Simulation summary

Formula, Symmetry, System, Functional, Remark, Result, measured
Zn2SeTe, R-3m, -, DFT-PBEsol, -, mean atomic volume 20.4 A^3/atom, -
In2GaP3, "Imm2, no. 44", +6.75% shear strain between [010] and [001], DFT-PBEsol, -, lowest zone-center optical phonon frequency (negative if imaginary) 65.92 cm^-1, -
C15 ScAl2, -, -1.5% uniaxial strain along [111], DFT-PBEsol, -, lattice parameter a 7.505 Å; ρ 3.110 g cm⁻³; average nearest-neighbor distance 2.786 Å; d_min(Sc–first shell) 3.085 Å; longest Sc bond length in the first coordination shell 3.261 Å; ⟨ε⊥⟩ 0.312 %, "unstrained ScAl2 (Fd-3m): a = 7.58 Å (powder XRD), density = 3.017 g/cm³ (X-ray density)"
ordered Zr0.5Ti0.5O2, "Cmmm, no. 65", +1.5% uniaxial strain along [001], PET-MAD-S 1.6+D3(BJ) (machine-learned potential), -, energy relative to the unstrained structure 2.745 meV per atom; uniaxial stress (tension positive) 5.168 GPa, -
SnGeSi2O8, "Imm2, no. 44", +1.2% biaxial strain in the (100) plane, DFT-PBEsol, -, lattice parameter a 6.150 Å; unit-cell parameter b 6.397 Å; length of lattice vector c 5.830 Å; ρ 5.438 g cm⁻³; average nearest-neighbor distance 1.822 Å; d_min(Ge–first shell) 1.883 Å, -
SrHfO3, "P4mm, no. 99", -, DFT-PBEsol, without LO-TO splitting, highest-frequency Γ mode without LO–TO splitting 596 cm^-1, -
ordered VSe1.5Te0.5, -, "two-dimensional (2D) nanosheet, +2.4% biaxial strain in its plane", DFT-PBEsol, -, total magnetic moment per atom 0.33 Bohr magnetons per atom, -
MoRe3, "I4/mmm, no. 139", -, MACE-MPA-0 (machine-learned potential), -, mean atomic volume 15.4 A^3/atom, -
RbAgI2, P-3m1, at 2 GPa, DFT-PBEsol, -, mean atomic volume 33.0 A^3/atom, -
Al4C2Si, "R3m, no. 160", -, PET-MAD-S 1.6 (machine-learned potential), -, elastic constant C44 17.73 GPa, -
ordered Ga0.125Al0.875P, "Pm, no. 6", +2% uniaxial strain along [010], DFT-PBEsol, -, electron band mass 0.32 m_e, -
Ba2HfO4, I4/mmm, -, DFT-PBE, -, mean atomic volume 17.1 A^3/atom, -